fluorite-type PtGa2
functional: isotropic Eliashberg theory in PBEsol
isotropic Eliashberg Tc: 1.9 K
experiment: superconducting temperature 1.8 K (CaF2 type)

rhombohedral Y2Rh3Si (R-3m)
functional: isotropic Eliashberg theory in PBEsol
isotropic Eliashberg Tc: 0.6 K

ZrCd2Pb (P4/mmm)
functional: isotropic Eliashberg theory in PBEsol
isotropic Eliashberg Tc: 0.2 K

L12 NbRu3
functional: isotropic Eliashberg theory in PBEsol
isotropic Eliashberg Tc: 6.6 K
experiment: superconducting temperature 16 K (cubic, synthesised at 10 GPa, 1350 C)

Mo3Re (R-3m)
functional: isotropic Eliashberg theory in PBEsol
isotropic Eliashberg Tc: 12.5 K
experiment: Mo3Re (phase not stated): superconducting temperature 10 K

rhombohedral Rh3Pb2Se2 (R-3m)
functional: isotropic Eliashberg theory in PBEsol
isotropic Eliashberg Tc: 0.5 K

NiAs-type TiS
functional: isotropic Eliashberg theory in PBEsol
isotropic Eliashberg Tc: 0.7 K

LiTiAl6 (Fm-3m)
functional: isotropic Eliashberg theory in PBEsol
isotropic Eliashberg Tc: 0.0 K

tetragonal NaIr2Si2 (I4/mmm)
functional: isotropic Eliashberg theory in PBEsol
isotropic Eliashberg Tc: 0.5 K

In3Bi2 (P-3m1)
functional: isotropic Eliashberg theory in PBEsol
isotropic Eliashberg Tc: 1.9 K

Ca2ZnSi3 (Imm2)
functional: isotropic Eliashberg theory in PBEsol
isotropic Eliashberg Tc: 0.5 K

tetragonal CaPt3P (P4mm)
functional: isotropic Eliashberg theory in PBEsol
isotropic Eliashberg Tc: 2.2 K
experiment: CaPt3P (antiperovskite-based tetragonal, P4/nmm): superconducting temperature 6.6 K

Ta3AlC2 MAX phase
functional: isotropic Eliashberg theory in PBEsol
isotropic Eliashberg Tc: 0.0 K

cubic CuSe2 (Pa-3)
functional: isotropic Eliashberg theory in PBEsol
isotropic Eliashberg Tc: 3.0 K
experiment: superconducting temperature 2.4 K (by resistivity and specific heat, on a single crystal)

cubic La3Bi (Pm-3m)
functional: isotropic Eliashberg theory in PBEsol
isotropic Eliashberg Tc: 4.6 K

YPt3Ge (P4mm)
functional: isotropic Eliashberg theory in PBEsol
isotropic Eliashberg Tc: 0.0 K

trigonal Zr3TcOs2 (P-3m1)
functional: isotropic Eliashberg theory in PBEsol
isotropic Eliashberg Tc: 0.0 K

hexagonal La3NiPd4 (P-6)
functional: isotropic Eliashberg theory in PBEsol
isotropic Eliashberg Tc: 0.0 K

LuPd2CdSb2 (P-4m2)
functional: isotropic Eliashberg theory in PBEsol
isotropic Eliashberg Tc: 0.0 K

HfZrTc4 (F-43m)
functional: isotropic Eliashberg theory in PBEsol
isotropic Eliashberg Tc: 16.8 K

YZnGe (P-6m2)
functional: isotropic Eliashberg theory in PBEsol
isotropic Eliashberg Tc: 1.5 K

tetragonal Pt7Al (P4/mmm)
functional: isotropic Eliashberg theory in PBEsol
isotropic Eliashberg Tc: 0.8 K

MgIn3 (Pm-3m)
functional: isotropic Eliashberg theory in PBEsol
isotropic Eliashberg Tc: 1.0 K

AcTc2Si2 (I4/mmm)
functional: isotropic Eliashberg theory in PBEsol
isotropic Eliashberg Tc: 2.6 K